[Stillinger-Weber (force field)] Zn8SeTe7 (P-42m): cell volume per atom = 27.6 Å^3/atom
[SG4] MgPt6Pd (Fm-3m): cell volume per atom = 14.8 Å^3/atom
[MS-B86bl] HfPtNiZn (F-43m), (111)-plane biaxial strain: +1%: cell volume per atom = 15.1 Å^3/atom
[rSCAN] CsLiTe (P4/nmm): cell volume per atom = 35.8 Å^3/atom
[rigid-ion Morse (force field)] α-lithium oxide, (110)-plane biaxial strain: +0.8%: cell volume per atom = 8.3 Å^3/atom; vs measured: unstrained Li2O (Fm-3m): volume 8.23 Å³/atom (diffraction)
[PET-OMat-S (machine-learned potential)] GeTe2 (germanium ditelluride) (Fdd2): cell volume per atom = 39.6 Å^3/atom
[MS-B86bl] Heusler TaNi2Ga: cell volume per atom = 13.0 Å^3/atom; vs measured: volume 13.05 Å³/atom (diffraction)
[SCAN+rVV10] RbAlSiO4 (I-4): cell volume per atom = 16.1 Å^3/atom
[PBEsol] WPdCu (Cmcm): cell volume per atom = 13.7 Å^3/atom
[PBEsol] AuAgCl6 (P312): cell volume per atom = 22.7 Å^3/atom
[r2SCAN] SrZnAsH (P3m1): cell volume per atom = 18.6 Å^3/atom
[GFN1-xTB (tight binding)] 27R-silicon carbide, (0001)-plane biaxial strain: -1.6%: cell volume per atom = 11.0 Å^3/atom; vs measured: unstrained SiC (27-layer polytype, R3m): volume 10.34 Å³/atom (diffraction)